Simulation summary

With PET-MAD-S 1.6+D3(BJ) (machine-learned potential), we obtain for YSc4N5 [I4/m] a Hill shear modulus of 157.4 GPa, an E<sub>Hill</sub> of 368.3 GPa, an elastic stiffness coefficient c<sub>11</sub> of 401.0 GPa, an elastic stiffness coefficient c<sub>12</sub> of 80.46 GPa, an elastic stiffness coefficient c<sub>13</sub> of 78.58 GPa and an elastic stiffness coefficient c<sub>33</sub> of 396.2 GPa. Calculations on an AgO<sub>2</sub>Pd(100) slab [C2/m, no. 12] (17.2-Å-thick slab) with WC (remark: doubtful: it includes the strain energy of another functional's geometry) yield a specific surface energy of 1.10 J/m². With HISS, we obtain for MoN<sub>2</sub>Zr [P31m, no. 157] a calculated band gap of 0.41 eV. With HISS, we obtain for wolframite-type FeVO4 [P2/c] (remark: not the ground state) a largest local magnetic moment (spin contribution) of 4.144 μB. Measurements on FeVO4 (P-1) find an ordered moment of 4.51 μB (for Fe, the largest of three sites, along the ellipse's major axis, at 2 K, by neutron diffraction). Calculations on Cd substituting for In (12-fold site) in Sc3Rh2In4 [P-6] (1 in 12) with HSE yield an electronic DOS in a window of about ±0.4 eV centered on the Fermi energy of 0.379 states/eV per atom. Calculations on a two-dimensional structure of Ga<sub>4</sub>S<sub>3</sub>Se [C2/m, no. 12] (1-layer) with r²SCAN+D3(BJ) yield an enthalpy of formation of -0.74 eV per atom. Calculations on Cl<sub>5</sub>Cs<sub>2</sub>Tl<sub>3</sub> [C2/m, no. 12] with SG4 (remark: doubtful: it includes the strain energy of another functional's geometry) yield an enthalpy of formation of -1.28 eV per atom. Calculations on Ir<sub>3</sub>Ru [Fmmm, no. 69] with GGA-PBEsol yield an electronic DOS in a window of about ±0.4 eV centered on the Fermi energy of 0.908 states/eV per atom. With r²SCAN, we obtain for Li substituting for Pt in Pt2B [P63/mmc] (6.25% Li) an electronic DOS in a window of about ±0.4 eV centered on the Fermi energy of 0.414 states/eV per atom. With SOGGA, we obtain for a substitutional I impurity at the Te site (ITe) in MgPd<sub>5</sub>Te [P4/mmm, no. 123] (1 in every 4 substituted) an electronic DOS in a window of about ±0.4 eV centered on the Fermi energy of 0.351 states/eV per atom. With SOGGA11, we obtain for Al<sub>4</sub>Au<sub>3</sub>PdY<sub>2</sub> [P-4m2, no. 115] an electronic DOS in a window of about ±0.4 eV centered on the Fermi energy of 0.465 states/eV per atom. Calculations on the (100) surface of Co2Cu5 [C2/m] (4.1 Å film) with GGA-PBEsol yield an average nearest-neighbor distance of 2.373 angstrom, a separation of the film's two opposite outermost atomic planes of 3.185 angstrom and a smallest interatomic separation of 2.176 angstrom. With r²SCAN, we obtain for a neutral Bi vacancy in Ba5Bi2P [P-1] (32-atom cell) an electronic DOS in a window of about ±0.4 eV centered on the Fermi energy of 0.629 states/eV per atom. Calculations on a Cu<sub>2</sub>GeS<sub>3</sub>(010) slab [Imm2, no. 44] (11.0-Å-thick slab) with SG4 (remark: doubtful: it includes the strain energy of another functional's geometry) yield a specific surface energy of 0.31 J/m². Calculations on Al<sub>6</sub>As<sub>5</sub>BeP<sub>2</sub> [C2, no. 5] (distant pair) with HSE (remark: doubtful: it includes the strain energy of another functional's geometry) yield a pair binding energy (negative = bound) of -0.198 eV. Calculations on a neutral Ag-on-Te antisite in Ag2ZnSnS2Te2 [Fmm2] (32-atom cell) with r²SCAN yield a mean outward displacement of first-shell atoms from the defect site of 0.004 angstrom and a largest displacement of a host atom of 0.439 angstrom. Calculations on CuO<sub>2</sub>Rb [C2/c, no. 15] with r²SCAN yield a calculated largest eigenvalue gap in the neighborhood of the Fermi level of 1.324 eV and a calculated electronic gap between occupied and empty levels of 1.324 eV. Calculations on Ag<sub>2</sub>GeS<sub>2</sub>Se [Cmc2<sub>1</sub>, no. 36] with GGA-PBEsol yield an elastic Debye temperature θ<sub>D</sub> of 207.0 K. With r²SCAN+SOC, we obtain for a neutral Sc antisite on the Y site (ScY) in AgInScY [F-43m, no. 216] (32 atoms per supercell, pure elements as reference) a ΔE<sub>f</sub> of 0.14 eV. Calculations on AlCu<sub>3</sub>La<sub>2</sub>Pd<sub>3</sub> [P1, no. 1] with PET-OMat-S (machine-learned potential) yield a bulk elastic modulus of 93 GPa. Calculations on the (010) surface of MgZnS2 [Pnma] (3.7 Å film) with GGA-PBEsol (remark: doubtful: the cells may differ in a second way, such as a distortion that only some of them made, so their differences needn't come from the stated change) yield an E<sub>vac</sub> − E<sub>CBM</sub> of 3.23 eV. With BEEF-vdW, we obtain for Fe<sub>13</sub>Ga<sub>3</sub> [Amm2, no. 38] (remark: doubtful: it includes the strain energy of another functional's geometry) an enthalpy of formation of -0.08 eV per atom. Calculations on the neutral C_Si defect in Sc2Mn2CSi2 [I4/mmm] (35-atom cell) with PBEsol+DMFT (remark: doubtful: the result may owe much to the strain of another method's geometry) yield a max. long-lived d moment (PM state) of 1.039 μB and a largest unscreened (instantaneous) d-shell local moment of 2.176 μB. With r²SCAN, we obtain for Mo substituting for Al (site 1 of 3) in Al4CO4 [Cmc21] (1 in 24) a net μ<sub>spin</sub> per cell of 1 μB and a largest local magnetic moment (spin contribution) of 0.703 μB.